* AlAs: DFT-r2SCAN volume 22.9 Å³ per atom; vs experimental value: volume = 22.67 Å³/atom (diffraction)
* GeSi5C6 (P3m1), +3% uniaxial strain along [11-20]: DFT-PBEsol electron effective mass 0.40 electron masses